AgNi2SeO6 (P1) was studied in r²SCAN+U, where its shear modulus of elasticity equals 54 GPa and its elastic modulus equals 145 GPa.
Within r²SCAN+rVV10, CuPdSbS3 (P2_12_12_1) is found to have a shear modulus of elasticity of 25 GPa and an elastic modulus of 66 GPa.
Within r2SCAN meta-GGA, Nb2NiSi2 (C2/m) is found to have a shear modulus of elasticity of 115 GPa and an elastic modulus of 292 GPa.
Within r²SCAN+rVV10, ordered Zr0.5Ti0.5S3 (Pm) is found to have a shear modulus of elasticity of 26 GPa and an elastic modulus of 66 GPa.
Within r2SCAN meta-GGA, Pd9ZnSb2 (P4/mmm) is found to have a shear modulus of elasticity of 54 GPa and an elastic modulus of 146 GPa.
Ba2ZnO3 (C2/c) was studied in r2SCAN meta-GGA, where its shear modulus of elasticity equals 37 GPa and its elastic modulus equals 96 GPa.
Zr3NiH (Cmcm) was studied in r2SCAN meta-GGA, where its shear modulus of elasticity equals 47 GPa and its elastic modulus equals 126 GPa.
Ba2U2O7 (Imma) was studied in r²SCAN+U, where its shear modulus of elasticity equals 54 GPa and its elastic modulus equals 138 GPa.
Within r²SCAN+U, Fe9Al7O24 (P1) is found to have a shear modulus of elasticity of 87 GPa and an elastic modulus of 228 GPa.
In the lab, Mg2GeO4 (spinel, Fd-3m) shows a shear modulus of 110 GPa (single crystal, 298 K). magnesium orthogermanate (Fd-3m) (non-spin-polarized) was studied in r2SCAN meta-GGA, where its shear modulus of elasticity equals 109 GPa and its elastic modulus equals 272 GPa.
Zr2Cu7 (C2/m) was studied in r2SCAN meta-GGA, where its shear modulus of elasticity equals 52 GPa and its elastic modulus equals 141 GPa.
Ag2AsSe3 (P21/c) was studied in r²SCAN+rVV10, where its shear modulus of elasticity equals 12 GPa and its elastic modulus equals 24 GPa.
terbium orthoferrite (R-3) was studied in r²SCAN+U, where its shear modulus of elasticity equals 61 GPa and its elastic modulus equals 163 GPa.
Within r²SCAN+rVV10, Ba2As (I4/mmm) is found to have a shear modulus of elasticity of 18 GPa and an elastic modulus of 45 GPa.
Within r²SCAN+rVV10, Ra3SbO (Pm-3m) is found to have a shear modulus of elasticity of 20 GPa and an elastic modulus of 52 GPa.
Ag3CdI3 (C2/m) was studied in r²SCAN+rVV10, where its shear modulus of elasticity equals 3 GPa and its elastic modulus equals 9 GPa.
Within DFT (PBEsol), Sc5SiSe4 (I4/m) is found to have a shear modulus of elasticity of 51 GPa and an elastic modulus of 128 GPa.
BaPtAs (P2_13) was studied in r²SCAN+rVV10, where its shear modulus of elasticity equals 25 GPa and its elastic modulus equals 68 GPa.
Within r2SCAN meta-GGA, Nb2VB6 (P6/mmm) is found to have a shear modulus of elasticity of 224 GPa and an elastic modulus of 536 GPa.
In the lab, Ti2AlC (P63/mmc) shows a shear modulus of 118 GPa (polycrystal, ultrasonic speeds of sound) and a Young's modulus of 277.6 GPa (polycrystal, 298 K, resonant ultrasound spectroscopy). Ti2AlC MAX phase (P6_3/mmc) was studied in r2SCAN meta-GGA, where its shear modulus of elasticity equals 124 GPa and its elastic modulus equals 289 GPa.
Within r2SCAN meta-GGA, ordered CuAlSe0.5S1.5 (C2) is found to have a shear modulus of elasticity of 37 GPa and an elastic modulus of 96 GPa.
Within r2SCAN meta-GGA, Nb8RhSi2Sb4 (I-42m) is found to have a shear modulus of elasticity of 85 GPa and an elastic modulus of 217 GPa.
ordered Hg0.5Zn0.5PbSb2 (I-4) was studied in r²SCAN+rVV10, where its shear modulus of elasticity equals 17 GPa and its elastic modulus equals 46 GPa.
Within r2SCAN meta-GGA, K2MnCr2S6 (Cm) is found to have a shear modulus of elasticity of 28 GPa and an elastic modulus of 71 GPa.